Calculated properties

When C1 I4 Mg4 in I4/mmm, No. 139 is calculated with SevenNet-l3i5 (machine-learned potential) (remark: doubtful: it relaxed to a cell whose proportions differ from the given one's by over 8%), the lowest q = 0 optical phonon frequency ν_opt (minus sign if imaginary) is -69.56 cm-1.

When I1 In2 Sb1 in P63mc, No. 186 is calculated with PBE+D3(BJ), the E_form is -0.13 eV/atom.

We ran Stillinger-Weber (force field) on Cd2SSe in P3m1 (+0.75% biaxial strain in the (11-20) plane) and found that its volume is 26.5 Å^3/atom.

When Cl3 N1 Sr3 in Pm-3m, No. 221 is calculated with PBE+D3 (remark: doubtful: it includes the strain energy of another functional's geometry), the E_form is -1.85 eV/atom.

We ran revTPSS on cubic CsPbBr3 in Pm-3m and found that its shear modulus (VRH average) is 8.61 GPa, its Young's modulus (Voigt–Reuss–Hill average) is 22.57 GPa, its elastic constant C11 is 47.71 GPa, its elastic constant C12 is 6.08 GPa and its elastic constant C44 is 4.30 GPa. In the lab, it shows a C44 of 2.45 GPa (at 420 K, by inelastic neutron scattering, on a single crystal). In the lab, CsPbBr3 (Pnma) shows a Young's modulus of 15.8 GPa.

When Ba1 Ca1 O6 Ti2 in Cmcm, No. 63 is calculated with MACE-MPA-0 (machine-learned potential), the lowest q = 0 optical phonon frequency ν_opt (minus sign if imaginary) is -169.4 cm-1.

We ran DFT-r2SCAN on VWN2 in Imm2 (-3% uniaxial strain along [100]) and found that its density of electronic states g(E) within roughly 0.2 eV on either side of the Fermi level is 0.488 states/eV per atom, its mean carrier speed at the Fermi energy is 4.263 10⁵ m/s, its elastic strain energy is 18.23 meV/atom and its longitudinal stress in uniaxial tension (+) or compression (−) is -21.00 GPa.

When TiSiO4 in P-3m1 is calculated with SCAN, the electron band mass is 1.28 m₀.

When Li2TiWO6 in R3 is calculated with DFT-PBE, the orientationally averaged effective hole mass (harmonic average) is 1.890 m₀.

When C4 Mo1 Ta2 W1 in Amm2, No. 38 (-3% (010) biaxial strain) is calculated with r2SCAN+SOC, the density of electronic states g(E) within roughly 0.2 eV on either side of the Fermi level is 0.588 states/eV per atom.

When Au1 Cu1 In1 in P3m1, No. 156 is calculated with DFT-PBE, the E_form is 0.00 eV/atom.

When Au6 Cs4 S5 in P31m, No. 157 (+1.5% strain along [0001], no Poisson relaxation) is calculated with DFT-PBE, the calculated smallest direct gap is 2.321 eV.